Simulation summary

CsPSO2 [#71]
functional: HSE
volume: 26.9 Å³/atom
measured: CsPSO2 (P21/c): volume 23.69 Å³/atom (diffraction)